Computed values

Calculations on gallium(III) phosphate [I$\bar{4}$] with r2SCAN yield a volume of 15.0 Å³/atom. Measurements on GaPO4 (P3121) find a volume of 12.74 Å³/atom (293 K, diffraction).
Calculations on Ta$_{5}$V$_{3}$N$_{8}$ [Fmm2] with r2SCAN yield a density of states within about 0.4 eV of the Fermi level of 0.092 states/eV per atom.
With PBEsol, we obtain for a sheet of SrBiSe2F a hole mass (harmonic mean over directions) of 0.110 m_e.
With PBEsol, we obtain for PbTi3O8 [Cmmm] (remark: without LO-TO splitting) a highest zone-center phonon of 757 cm-1.
Calculations on In2GaAlSb4 [P3m1] (-2.4% biaxial strain in the (0001) plane) with PET-MAD-S 1.6 (machine-learned potential) yield a volume of 30.9 Å³/atom.
With PBE, we obtain for a sheet of HfSeTe (+1.2% biaxial strain in its plane) a mean distance to the nearest neighbour of 2.766 Å, a height between the outermost atoms of 3.657 Å, a shortest distance from Hf to its first shell of neighbours of 2.695 Å and a longest distance from Hf to its first shell of neighbours of 2.907 Å.
Calculations on HfTiO4 [I-4m2] with LDA yield a volume of 12.3 Å³/atom.
With GFN1-xTB (tight binding), we obtain for MgAg$_{6}$Cl$_{8}$ [Fm$\bar{3}$m] a bulk modulus of 56 GPa.
With MACE-MPA-0 (machine-learned potential), we obtain for Ag3In2Sn [P4/mmm] a formation energy of 0.02 eV/atom.
Calculations on La$_{2}$BiAlO$_{6}$ [P4/mmm] with r2SCAN yield a density of states within about 0.2 eV of the Fermi level of 0.133 states/eV per atom.
With PW91, we obtain for corundum-type gallia (+2% uniaxial strain along [0001], other dimensions held) a calculated band gap of 2.56 eV. In experiments on unstrained Ga2O3 (α, corundum, R-3c), the band gap is 5.1 eV.
With PBE+U, we obtain for GdW2BSi [Cmcm] a largest spin moment on one atom of 6.890 μB.
With MACE-MPA-0 (machine-learned potential), we obtain for In$_{3}$GaAs$_{4}$ [Amm2] (at 2 GPa) a volume of 27.3 Å³/atom.
Calculations on CdZn$_{2}$S$_{2}$Se [I$\bar{4}$m2] (+1% uniaxial strain along [100]) with PBEsol yield a calculated band gap of 1.23 eV.
Calculations on Fe$_{2}$IrNi$_{5}$ [I4/mmm] (at 8 GPa) with PBE yield a volume of 11.3 Å³/atom.
Calculations on Ag$_{3}$CuIn$_{4}$ [Pmm2] (+0.75% biaxial strain in the (001) plane) with PBE yield a volume of 21.4 Å³/atom.
Calculations on zirconium titanate [P2/c] with CHGNet 0.3.0 (machine-learned potential) yield a volume of 13.3 Å³/atom.
Calculations on WMoO$_{6}$ [I4/mmm] (at 2.5 GPa) with LDA yield a volume of 13.3 Å³/atom.
With PBEsol, we obtain for silicon(IV) selenide [P3$_{1}$21] (-1% biaxial strain in the (0001) plane) a lowest optical phonon at the zone centre (negative if imaginary) of 37.16 cm⁻¹.
With PBE0, we obtain for Li$_{4}$AuCuSb$_{2}$ [R3m] (+2% biaxial strain in the (0001) plane) a calculated band gap of 1.04 eV.
Calculations on GeSSe [C2/m] with r2SCAN+D3(BJ) yield a mean distance from the Ge site to its 6 nearest neighbours of 2.478 Å.
With LDA, we obtain for ZnSiN2 [P-6m2] a volume of 11.2 Å³/atom.
With PBE+D3(BJ), we obtain for In$_{2}$GaTe$_{2}$S$_{2}$ [Pm] a formation energy of -0.35 eV/atom.
With PET-OMAD-S (machine-learned potential), we obtain for WSiC2 [Cm] (+1% uniaxial strain along [100], other dimensions held) an energy relative to the unstrained cell of 1.320 meV/atom and a uniaxial stress, positive in tension of 3.672 GPa.